Simulation summary

Crystal  Symmetry  Case  Theory  V/N [A^3/atom]  lab value
orthorhombic scandium sesquiselenide  Pnma  biaxially strained by +3% in the (001) plane  HSE06  21.8  -
orthorhombic CoNi3Cu2Sn2 intermetallic  Fmmm  at 3 GPa  r²SCAN  12.7  -
Hf8Rh2AgAu  I4/mmm  -2% biaxial strain in the (110) plane  r²SCAN  19.1  -
NaLiZrSe3  C2/m  -  HSE06  22.4  -
rock-salt zirconium(IV) carbide  -  ε_[111] = -1%, uniaxial  CHGNet 0.3.0 (machine-learned potential)  13.1  unstrained ZrC (Fm-3m): volume 12.98 Å³/atom (298 K, diffraction)
Hf2CO  P4/mmm  -  PBEsol  11.8  -
trigonal Al4N3P  P3m1  at 9 GPa  r²SCAN  11.8  -
monoclinic N2S3O  Cc  at 4 GPa  rVV10  15.5  -